According to PBE, Sn2Bi2Te5 (Cm, monoclinic) (in the unit cell of Ge2Bi2Te5) has a theoretical band gap E_g of 0.0 eV.

According to HSE06@PBE, La3TaO7 (Cmmm) (+1% biaxial strain in the (001) plane) has a theoretical smallest direct gap of 5.504 eV. In the lab, unstrained La3TaO7 (orthorhombic weberite, Cmcm) shows a band gap of 4.6 eV.

According to r²SCAN+rVV10, NbWS2Te2 (P-6m2, hexagonal) (+0.75% shear, axes [11-20] and [0001]) has an avg. NN distance r_NN of 2.617 Å, a minimum distance from S to its nearest neighbors of 2.447 Å and a longest center-to-vertex distance in the S coordination polyhedron of 2.448 Å.

At the PET-MAD-S 1.6+D3(BJ) (machine-learned potential) level, SnSe2 (I-42d, tetragonal) (remark: doubtful: it relaxed to a cell whose proportions differ from the given one's by over 8%) shows a cell volume per atom of 30 Å³ per atom. In experiments on SnSe2 (P-3m1), the volume is 25.64 Å³/atom (diffraction).

According to MACE-MPA-0 (machine-learned potential), TiNbO4 (P-4m2, tetragonal) has a lowest Γ-point phonon frequency excluding acoustic modes (imaginary reported as negative) of -118.3 cm^-1.

According to PET-OMAD-S (machine-learned potential), GaAlAsSb (P3m1) (remark: without LO-TO splitting) has a top zone-centre optical mode of 319 cm^-1.

At the MACE-MPA-0 (machine-learned potential) level, PbSnHf2O6 (P4/mmm) (remark: without LO-TO splitting) shows a top zone-centre optical mode of 747 cm^-1.

At the PET-MAD-S 1.6 (machine-learned potential) level, IrTe2 (Pa-3) (+1.5% uniaxial strain along [111]) shows a strain energy per atom of 1.994 meV per atom and a uniaxial stress (tension positive) of 1.864 GPa.

At the PET-MAD-S 1.6 (machine-learned potential) level, MgZn2O3 (P3m1, trigonal) ((0001) biaxial strain, ε_∥ = +1.5%, ε_⊥ = 0) shows a lowest Γ-point phonon frequency excluding acoustic modes (imaginary reported as negative) of 85.14 cm^-1.

At the CHGNet 0.3.0 (machine-learned potential) level, La2Au2SnAs (P-6m2, hexagonal) (-3% isotropic strain within the (0001) plane) shows a strain energy per atom of 14.96 meV per atom and an average in-plane stress (σ_xx + σ_yy)/2 (tensile > 0) of -3.320 GPa.

According to PET-MAD-S 1.6 (machine-learned potential), CsRbI8 (Pc, monoclinic) (+2% isotropic strain within the (001) plane) has a strain energy per atom of 1.556 meV per atom and an average in-plane stress (σ_xx + σ_yy)/2 (tensile > 0) of 0.249 GPa.

At the PBE level, MnFeP (P4/nmm) shows a crystallographic density D_x of 6.629 g/cm³, an avg. NN distance r_NN of 2.252 Å, a cell parameter a of 3.557 Å, a length of lattice vector c of 5.612 Å and an average P-site bond length (9 nearest neighbors) of 2.398 Å.

At the PBE level, Ni6SbS2 (I4mm, tetragonal) shows a cell volume per atom of 13 Å³ per atom.

At the PBE level, NaLiSb2F12 (R-3m, rhombohedral) (-0.8% isotropic strain within the (10-10) plane) (remark: doubtful) shows a direction-averaged hole mass m_h (harmonic mean) of 4.469 m₀.

At the PBEsol level, HfZr3O8 (Cm, monoclinic) shows an electron effective mass m* of 2.38 m₀.

At the PBEsol+D3 level, NaClF2 (R-3m) shows a cell volume per atom of 15 Å³ per atom.

At the PBEsol level, Ag2PbP2O7 (P-1, triclinic) (-1% axial strain in the [100] direction) shows a theoretical smallest direct gap of 2.084 eV.

At the revPBE level, Mn2Fe5Pt (Amm2, orthorhombic) (remark: doubtful: it includes the strain energy of another functional's geometry) shows an enthalpy of formation of 0.1 eV atom⁻¹.

At the r²SCAN level, La5Sn3 (P63/mcm, hexagonal) (remark: doubtful: the average over energy may be far from the value at the Fermi level itself, and can even change the other way) shows a near-Fermi-level density of states (DOS, window half-width ≈ 0.4 eV) of 0.901 states/eV per atom.

According to PBE+D3(BJ)-ATM+SOC, NaNbO3 (R3m, rhombohedral) (+0.75% isotropic strain within the (0001) plane) has a strain energy per atom of 1.158 meV per atom and an average in-plane stress (σ_xx + σ_yy)/2 (tensile > 0) of 1.942 GPa.

According to PBEsol, LiTiV2O6 (Cm, monoclinic) has a cell volume per atom of 10 Å³ per atom.

At the PBE level, LaYAl2O6 (R32, rhombohedral) (-2.4% [0001] uniaxial strain, lateral dimensions fixed) shows a strain energy per atom of 7.534 meV per atom and a uniaxial stress (tension positive) of -9.291 GPa.

At the r²SCAN+rVV10 level, CdSiN2 (P-6m2) shows a cell volume per atom of 14 Å³ per atom.

According to PBEsol, TaAl (P4/mmm, tetragonal) has a lowest Γ-point phonon frequency excluding acoustic modes (imaginary reported as negative) of 218.4 cm^-1.